DFT results

Calculations on ZrW2MoSe3S5 (Pm) (ε_[100] = +1%, uniaxial) with GFN1-xTB (tight binding) (remark: doubtful: it relaxed to a cell whose proportions differ from the given one's by over 8%) yield a volume of 19.0 Å³ per atom.
Calculations on Ca2TeF2 (P-3m1) (-1.5% (11-20) biaxial strain) with vdW-DF2 yield a mean electron mass of 0.49 electron masses.
Calculations on CdGa4Se7 (C2/c) with GGA-PBEsol yield an energy of formation of -0.49 eV per atom.
Calculations on SrCo4P3 (P4/mmm) with PBEsol+DMFT yield a largest lasting moment of a d shell in the paramagnet of 0.078 μB, a largest instantaneous moment of a d shell of 1.383 μB and a mass enhancement of the quasiparticles of 1.255.
With r²SCAN, we obtain for Cd3Zn2Te5 (Cm) (-0.8% biaxial strain in the (100) plane) a longest distance from Zn to its first shell of neighbours of 2.676 Å and a strain normal to the (100) plane of 0.738 %.
Calculations on TaCo2 (I41/amd) with SOGGA yield a density of states within about 0.4 eV of the Fermi level of 0.638 states/eV per atom.
With r²SCAN, we obtain for tungsten disilicide (Pnma) a density of states within about 0.4 eV of the Fermi level of 0.092 states/eV per atom.
Calculations on La3CuSiS7 (P63) with HSE yield an energy of formation of -1.86 eV per atom.
With HSE, we obtain for ordered Sr0.5Ca0.5Te2 (P4/nbm) (ε_[110] = -0.8%, uniaxial) a mean transverse strain of 0.111 %.
Calculations on IrSnTe4 (P2/m) with HSE06+D3(BJ) yield a bulk modulus of 73 GPa.
Calculations on A15 Ta3Au (-3% (111) biaxial strain) with EAM (force field) yield a volume of 18.5 Å³ per atom. Experimentally, unstrained Ta3Au (Pm-3n) has a volume of 17.78 Å³/atom (diffraction).
Calculations on Ni7Sn (P-6m2) with HSE yield a calculated band gap of 0.00 eV.